When monoclinic SnWO5 (Pm) is calculated with LAK (remark: doubtful: it includes the strain energy of another functional's geometry), the formation enthalpy is -2.05 eV per atom. When Mo6RuNi (Pm-3) is calculated with PET-OMat-S (machine-learned potential), the formation enthalpy is 0.04 eV per atom. We ran LAK on monoclinic ordered Sn1.5Si0.5Pb (Cm) and found that its formation enthalpy is 0.16 eV per atom. We ran DFT (LDA) on ScB7P8 (Imm2) (remark: doubtful: it includes the strain energy of another functional's geometry) and found that its formation enthalpy is 0.25 eV per atom. When Hf4WC5 (R-3m) is calculated with MACE-MPA-0 (machine-learned potential), the formation enthalpy is -0.82 eV per atom. When PtCu5 (P2/m) is calculated with DFT-PBE, the formation enthalpy is -0.08 eV per atom. When TaTiO4 (Pmmm) is calculated with DFT (r2SCAN), the formation enthalpy is -3.11 eV per atom. When monoclinic Pb3ZrNb2O9 (Pm) is calculated with DFT-PBE, the formation enthalpy is -2.13 eV per atom. Experimentally, ZnTe (F-43m) has a formation enthalpy of -119.2 kJ/mol (experimental value from handbooks). When hexagonal zinc telluride (P63/mmc) is calculated with PET-MAD-S 1.6 (machine-learned potential), the formation enthalpy is -0.24 eV per atom. When rhombohedral LaYSc2O6 (R32) is calculated with MACE-MPA-0 (machine-learned potential), the formation enthalpy is -3.62 eV per atom. We ran DFT-PBEsol on BaSrHfSnO6 (F-43m) (remark: doubtful: it includes the strain energy of another functional's geometry) and found that its formation enthalpy is -2.87 eV per atom. When hexagonal Pd3Ir3GeSi2 (P-6) is calculated with r2SCAN+rVV10 (remark: doubtful: it includes the strain energy of another functional's geometry), the formation enthalpy is -0.48 eV per atom. When Cu4SeTe3 (P4mm) is calculated with rev-vdW-DF2 (remark: doubtful: it includes the strain energy of another functional's geometry), the formation enthalpy is -0.05 eV per atom. We ran SevenNet-l3i5 (machine-learned potential) on tetragonal ordered Zr0.5Ti0.5S2 (P-4m2) and found that its formation enthalpy is -1.12 eV per atom. When hexagonal Y5Si3B (P63/mcm) is calculated with DFT (r2SCAN), the formation enthalpy is -0.64 eV per atom. We ran MACE-MPA-0 (machine-learned potential) on hexagonal TiSiC2 (P63mc) and found that its formation enthalpy is -0.15 eV per atom. When orthorhombic InGa2As3 (Imm2) is calculated with PBEsol+D3(BJ), the formation enthalpy is -0.24 eV per atom. We ran DFT-PBEsol on tetragonal Hf3SnS8 (I-42m) and found that its formation enthalpy is -1.17 eV per atom. When tetragonal ordered LiCl0.8Br0.2 (I4/mmm) is calculated with DFT-PBEsol, the formation enthalpy is -1.84 eV per atom. We ran DFT-PBEsol on rhombohedral ordered Sc0.4In0.4Al0.2N (R3m) and found that its formation enthalpy is -0.97 eV per atom. In experiments on ZrO2 (phase not stated), the formation enthalpy is -258.2 kcal/mol (298 K). When monoclinic zirconium dioxide (C2/m) is calculated with optB88-vdW, the formation enthalpy is -3.78 eV per atom. When trigonal Au3Cd2 (P-3m1) is calculated with SevenNet-0 (machine-learned potential), the formation enthalpy is -0.14 eV per atom. Experiment gives TiO2 (P42/mnm) a formation enthalpy of -218 kcal/mol (rutile). We ran DFT-PBE on rutile titania and found that its formation enthalpy is -3.09 eV per atom. We ran DFT (r2SCAN) on trigonal ordered PbSe0.5Te0.5 (P3m1) and found that its formation enthalpy is -0.44 eV per atom.